First-principles data

hexagonal yttrium(III) oxide in P$\bar{3}$m1 by PBE => volume 14 Å³ per atom; vs observed: Y2O3 (Ia-3): volume = 15.07 Å³/atom (298 K, diffraction)
Ti$_{3}$Co$_{3}$Ge$_{2}$Si in P$\bar{6}$ by SevenNet-0 (machine-learned potential) (remark: without LO-TO splitting) => highest zone-center phonon 354 cm⁻¹
WMoS4 in P-6m2, +1% uniaxial strain along [11-20] by r2SCAN => calculated smallest direct gap 1.622 eV; vs observed: unstrained WMoS4 (alloy, P63/mmc): smallest direct gap = 1.85 eV (photoluminescence)
NbMoN in P3m1 by LDA => volume 13 Å³ per atom
Ga$_{2}$NP in R3m by LDA => density of states within about 0.2 eV of the Fermi level 0.076 states/eV per atom
chalcopyrite LiGaTe2 in I-42d by PBE+D3 => elastic constant C13 29.83 GPa, elastic constant C33 48.43 GPa, elastic constant C44 22.59 GPa, Poisson's ratio (Hill average) 0.306, longitudinal speed of sound in a polycrystal 3.487 km/s, transverse speed of sound in a polycrystal 1.845 km/s
Cu$_{2}$PBr in P3m1 by optB88-vdW => calculated band gap 0.0 eV
Mn2ZrTiO6 in R3, +1.2% biaxial strain in the (0001) plane by PBEsol (remark: not the ground state) => volume 11 Å³ per atom
AlN in P63/mmc by GW (G₀W₀@PBEsol) => calculated smallest direct gap 3.972 eV; vs observed: AlN (F-43m): smallest direct gap = 5.93 eV (film, spectroscopic ellipsometry)
ZnGa$_{2}$As$_{2}$ in Cmmm by PET-OMat-S (machine-learned potential) => volume 20 Å³ per atom
Mg$_{2}$AsI in P3m1, (10$\bar{1}$0) plane strained biaxially by -2.25%, remaining dimensions unchanged by PET-OMat-S (machine-learned potential) => energy relative to the unstrained cell 8.826 meV/atom, mean in-plane stress, positive in tension -2.437 GPa
tellurium (Te) in P3$_{2}$21 by HSE06@PBE => calculated smallest direct gap 1.217 eV; vs observed: Te (hexagonal, P3121): band gap = 0.33 eV
NiGaZn2 in P4/mmm by PBE => volume 14 Å³ per atom
ordered Sn$_{0.25}$Si$_{0.5}$Ge$_{0.25}$O$_{2}$ in C2 by PBEsol => volume 15 Å³ per atom
MgZnO2 in P3m1 by PBE0@PBE => calculated band gap 4.2 eV; vs observed: Mg0.5Zn0.5O (alloy): band gap = 4.5 eV (film)
CoCu$_{2}$Al in R3m by MACE-MPA-0 (machine-learned potential) => formation energy 0.0 eV per atom